Calculated properties

We ran GGA-PBEsol on In2GaPAs2 (P3m1) (remark: without LO-TO splitting) and found that its top optical phonon is 315 cm⁻¹.
When SrO2 (Cmcm) (+1.5% uniaxial strain along [001]) is calculated with TM (remark: doubtful: it relaxed to a cell whose proportions differ from the given one's by over 8%), the calculated band gap is 2.43 eV.
When TlGeI3 (R-3) is calculated with mTASK, the hole mass (harmonic mean over directions) is 0.419 m_e.
We ran GW (G₀W₀@HSE06) on AgGaTe2 (I-42d) and found that its calculated band gap is 1.42 eV. Experimentally, it has a band gap of 1.31 eV (chalcopyrite, 300 K, direct).
When B20 CoSi (uniaxially strained by +2.4% along [110]) is calculated with HSE12s, the energy relative to the unstrained cell is 5.325 meV/atom and the uniaxial stress, positive in tension is 7.306 GPa.
We ran GGA-PBEsol on LaAuGa6 (P4/mmm) ((100) plane strained biaxially by -2%) and found that its density of states within about 0.2 eV of the Fermi level is 0.255 states/eV per atom and its mean in-plane stress, positive in tension is -3.025 GPa.
We ran HSE on Ba2Sr2AsBiO (Imm2) and found that its highest zone-centre vibration of the computed cell is 312.1 cm⁻¹ and its energy of mixing from Sr4AsBiO and Ba4AsBiO in the I4mm structure is 10.97 meV/atom.
When NaCeOsH6 (F-43m) (under 8 GPa pressure) is calculated with HISS, the largest spin moment on one atom is 0.946 μB.
When CoAuIn (Imma) is calculated with LDA (VWN), the density of states within about 0.2 eV of the Fermi level is 0.890 states/eV per atom.
We ran PET-OMat-S+D3(BJ) (machine-learned potential) on ε-InSe (P-6m2) (-1.2% biaxial strain in the (0001) plane) and found that its mean lattice thermal conductivity at 300 K is 7.079 W/(m K), its lattice thermal conductivity across the c axis at 300 K is 10.01 W/(m K), its lattice thermal conductivity along the c axis at 300 K is 1.212 W/(m K) and its mean lattice thermal conductivity at 300 K with a single isotope of each element is 7.212 W/(m K). When unstrained InSe (R3m) is measured, the thermal conductivity is 0.76 W/(m K) (along c, 295 K, time-domain thermoreflectance) and the thermal conductivity is 8.5 W/(m K) (in the basal plane, 295 K, beam-offset time-domain thermoreflectance).
When VN2S6 (R3) is calculated with rVV10, the calculated band gap is 0.00 eV.
When MgAg2SnS4 (P-42m) is calculated with r²SCAN, the mean electron mass is 0.20 electron masses.
We ran r²SCAN on NaBiTi2O6 (Imm2) (in the unit cell of NaBiHf2O6) (remark: without LO-TO splitting) and found that its top optical phonon is 780 cm⁻¹.
When PtSeSO8 (Cm) ((010) plane strained biaxially by -0.8%) is calculated with HSE06+D3(BJ), the calculated smallest direct gap is 3.717 eV.
We ran HSE03 on VFeO3 (R3c) and found that its largest spin moment on one atom is 4.139 μB and its energy of mixing from Fe2O3 and V2O3 in the R-3c structure is -173.4 meV/atom.
When MgBe2Zn2Te5 (R3m) is calculated with GGA-PBEsol (remark: doubtful), the mean electron mass is 0.14 electron masses.
We ran r²SCAN on NbIr5 (Cmmm) (remark: without LO-TO splitting) and found that its top optical phonon is 232 cm⁻¹.
We ran HSE on YInSi2O7 (C2) and found that its highest zone-centre vibration of the computed cell is 1090 cm⁻¹.
We ran HSE on CuSnF6 (P-1) (-4.5% uniaxial strain along [010]) and found that its net moment is 0.12 μB per atom.
We ran GGA-PBEsol on Ag2HgI4 (P-42m) and found that its bulk modulus is 16 GPa.
We ran vdW-DF3-opt1 on Ti2N2O (I4/mmm) (remark: doubtful) and found that its mean electron mass is 0.25 electron masses.
We ran GGA-PBEsol on AcCuF6 (C2/m) and found that its largest spin moment on one atom is 1.097 μB.
When H2InBr5 (P1) (on the lattice of H2GaBr5) is calculated with HSE06+D3(BJ), the calculated smallest direct gap is 3.986 eV.
When Ti3CuN2 (P6_3/mmc) is calculated with SG4, the volume is 11.3 Å³ per atom.